DFT results

cubic LiHgP (F-43m)
functional: r²SCAN+D3(BJ)
remark: doubtful
shear modulus (Hill average): 36.13 GPa
Young's modulus (Hill average): 90.74 GPa
elastic constant C11: 100.6 GPa
elastic constant C12: 42.61 GPa
elastic constant C44: 41.85 GPa
Poisson's ratio (Hill average): 0.256

CdCr2S4 thiospinel
functional: PBEsol
shear modulus (Hill average): 32.22 GPa
Young's modulus (Hill average): 86.60 GPa
elastic constant C11: 121.7 GPa
elastic constant C12: 77.72 GPa
elastic constant C44: 41.64 GPa
largest spin moment on one atom: 2.658 μB
experiment: ordered moment = 3 μB (normal cubic spinel, single crystal, for Cr, 2 K, SQUID magnetometry)

Mg2SSe (P-4m2)
functional: PBEsol
shear modulus (Hill average): 16.36 GPa
Young's modulus (Hill average): 44.44 GPa
elastic constant C11: 78.83 GPa
elastic constant C12: 31.59 GPa
elastic constant C13: 46.23 GPa

wurtzite CdTe (P63mc), optimized starting from the Cmc2_1 phase
functional: PBE
shear modulus (Hill average): 13.40 GPa
Young's modulus (Hill average): 35.73 GPa
elastic constant C11: 54.65 GPa
elastic constant C12: 28.80 GPa
elastic constant C13: 22.66 GPa
experiment: CdTe (F-43m): shear modulus = 14.2 GPa; CdTe (zincblende, F-43m): Young's modulus = 37 GPa

hexagonal ordered BiGa0.5In0.5S3 (P-6m2)
functional: MACE-MPA-0 (machine-learned potential)
shear modulus (Hill average): 8.49 GPa
Young's modulus (Hill average): 24.31 GPa
elastic constant C11: 65.06 GPa
elastic constant C12: 62.28 GPa
elastic constant C13: 49.45 GPa
elastic constant C33: 77.08 GPa

Sb2AlGaN4 (Pm)
functional: SevenNet-l3i5 (machine-learned potential)
shear modulus (Hill average): 35.19 GPa
Young's modulus (Hill average): 91.25 GPa
Poisson's ratio (Hill average): 0.297
longitudinal speed of sound in a polycrystal: 4.710 km/s
transverse speed of sound in a polycrystal: 2.533 km/s
elastic Debye temperature: 341.4 K

tetragonal Y2PdInSn4 (P4/mmm)
functional: PET-OMat-S (machine-learned potential)
shear modulus (Hill average): 18.87 GPa
Young's modulus (Hill average): 51.60 GPa
elastic constant C11: 80.60 GPa
elastic constant C12: 65.87 GPa
elastic constant C13: 50.25 GPa
elastic constant C33: 89.14 GPa

tetragonal CoCuAl2 (P4/mmm)
functional: SevenNet-0 (machine-learned potential)
remark: doubtful: it relaxed to a cell whose proportions differ from the given one's by over 8%
shear modulus (Hill average): 36.86 GPa
Young's modulus (Hill average): 102.3 GPa
elastic constant C11: 216.9 GPa
elastic constant C12: 103.7 GPa
elastic constant C13: 138.0 GPa
elastic constant C33: 171.8 GPa

hexagonal Mg2MoP2F (P-6m2)
functional: PET-MAD-S 1.6 (machine-learned potential)
shear modulus (Hill average): 31.69 GPa
Young's modulus (Hill average): 84.92 GPa
elastic constant C11: 131.8 GPa
elastic constant C12: 33.93 GPa
elastic constant C13: 79.52 GPa
elastic constant C33: 197.0 GPa

rhombohedral Zn2TiGeO6 (R3)
functional: rigid-ion Morse (force field)
shear modulus (Hill average): 79.88 GPa
Young's modulus (Hill average): 208.4 GPa
elastic constant C11: 356.8 GPa
elastic constant C12: 139.9 GPa
elastic constant C13: 82.92 GPa
elastic constant C33: 294.8 GPa

rhombohedral ordered Cd0.75Zn0.25S0.75Se0.25 (R3m)
functional: PET-OMAD-S (machine-learned potential)
shear modulus (Hill average): 19.82 GPa
Young's modulus (Hill average): 53.64 GPa
elastic constant C11: 92.34 GPa
elastic constant C12: 46.40 GPa
elastic constant C13: 42.57 GPa
elastic constant C33: 99.84 GPa

CoMnP (P-62m)
functional: MACE-MPA-0 (machine-learned potential)
shear modulus (Hill average): 99.19 GPa
Young's modulus (Hill average): 242.9 GPa
elastic constant C11: 271.0 GPa
elastic constant C12: 60.54 GPa
elastic constant C13: 103.5 GPa
elastic constant C33: 246.3 GPa